At the rev-vdW-DF2 level, WSSe (space group P3m1) (+2.4% (0001) biaxial strain, out-of-plane dimension fixed) shows a hole mass (harmonic mean over directions) of 0.825 m_e, an energy relative to the unstrained cell of 17.41 meV/atom and a mean in-plane stress, positive in tension of 5.687 GPa.

According to PBE+D3(BJ), Hf3Zr2Se10 (space group P-3m1) (-0.5% biaxial strain in the (0001) plane) has a volume of 24.1 Å³/atom.

According to GGA-PBE, ordered Hg₀.₃₇₅Zn₀.₆₂₅Te (space group P3m1) has a volume of 32.2 Å³/atom.

At the GGA-PBEsol level, AgIn₂Sn₂ (space group I4mm) (under biaxial strain of -0.75% in the (001) plane) shows a volume of 23.8 Å³/atom.

At the PBE+D3(BJ) level, Sb2Te3 (space group R-3m) (+1% biaxial strain in the (0001) plane) (remark: without LO-TO splitting) shows a top optical phonon of 164 cm-1. In the lab, unstrained Sb2Te3 (rhombohedral, R-3m) shows a highest zone-centre phonon of 165 cm⁻¹ (Raman spectroscopy).

According to GGA-PBEsol, ordered Ga₀.₅Al₀.₅N (space group R3m) (uniaxially strained by -0.75% along [112̄0]) has a mean transverse strain of 0.182 %.

According to GGA-PBE, ordered Sc₀.₅In₀.₅N (space group Cm) (remark: doubtful) has a hole mass (harmonic mean over directions) of 1.918 m_e.

According to GGA-PBE, RuNbO₄ (space group Cmmm) (at 5 gigapascals) has a lattice constant a of 6.532 Å, a lattice constant b of 6.620 Å, a lattice constant c of 3.101 Å, a density of 6.390 g/cm³, a mean distance to the nearest neighbour of 2.002 Å and a shortest distance from O to its first shell of neighbours of 1.992 Å.

At the GW (G₀W₀@PBE) level, CaO2 (space group I4/mmm) shows a theoretical smallest direct gap of 5.908 eV.

At the bond-order (force field) level, CdZnTe2 (space group P3m1) (+1.5% uniaxial strain along [11-20], other dimensions held) shows a lowest optical phonon at the zone centre (negative if imaginary) of 61.80 cm⁻¹.

At the GGA-PBE level, ordered Mg₀.₅Cd₀.₅S (space group P3m1) (uniaxially strained by -0.5% along [11̄00]) shows a mean transverse strain of 0.172 %.

According to GGA-PBEsol, BaS (space group P6₃/mmc) (initially wurtzite) (remark: without LO-TO splitting) has a top optical phonon of 185 cm-1. Measurements on BaS (Fm-3m) find a highest zone-centre phonon of 150 cm⁻¹ (infrared reflection TO mode).

At the GGA-PBE level, Be₃MgS₂Se₂ (space group R3m) shows a mean electron mass of 0.37 m_e.

According to GGA-PBE, ordered Si₀.₅Ge₀.₅ (space group P3m1) has a lattice constant a of 3.961 Å, a lattice constant c of 9.704 Å, a density of 3.805 g/cm³ and a mean distance to the nearest neighbour of 2.407 Å.

At the PET-OMAD-S+D3(BJ) (machine-learned potential) level, ordered In₁.₂₅Al₀.₇₅NP (space group P3m1) shows a shear modulus (Hill average) of 34.89 GPa, a Young's modulus (Hill average) of 93.86 GPa, an elastic constant C11 of 140.6 GPa, an elastic constant C12 of 74.04 GPa, an elastic constant C13 of 74.05 GPa and an elastic constant C33 of 192.7 GPa.

According to r²SCAN, ordered MgCl₁.₅Br₀.₅ (space group P6̄m2) has a volume of 26.7 Å³/atom.

At the r²SCAN level, Ru₅Pt (space group Pmmn) (under biaxial strain of +1.5% in the (001) plane) shows a volume of 14.1 Å³/atom.

At the GGA-PBEsol level, Li₂BiNbO₆ (space group P4/m) shows an energy of formation of -1.82 eV/atom.

According to PBE+U, EuSmB4C8 (space group P4/mmm) (remark: 4f levels left out) has a theoretical gap between filled and empty bands at the mesh's k-points, which can be wider than the band gap (0 if under 0.1 eV) of 0.00 eV.

At the HSE06 level, ordered HfS₀.₅Se₁.₅ (space group P3m1) (uniaxially strained by +1.2% along [112̄0]) shows a theoretical band gap of 1.11 eV. As measured, unstrained HfS0.5Se1.5 (alloy, P-3m1) has a band gap of 1.35 eV (300 K, optical absorption edge).

At the r²SCAN level, Sc2In2AlN5 (space group C2/m) shows a lattice constant a of 10.59 Å, a lattice constant b of 3.184 Å, a lattice constant c of 7.773 Å, a density of 6.087 g/cm³, a mean distance to the nearest neighbour of 2.181 Å and a β of the conventional cell of 119.9 °.

According to GGA-PBEsol, an ultrathin sheet of WTe₂ has a work function of 4.43 eV.

According to SevenNet-0 (machine-learned potential), InGa₄N₃Sb₂ (space group Cm) has a shear modulus (Hill average) of 9.37 GPa and a Young's modulus (Hill average) of 23.71 GPa.

According to r²SCAN+D3(BJ), In₄Ga₂As₃Sb₃ (space group Amm2) (at 4.5 gigapascals) has a density of states within about 0.4 eV of the Fermi level of 0.273 states/eV per atom.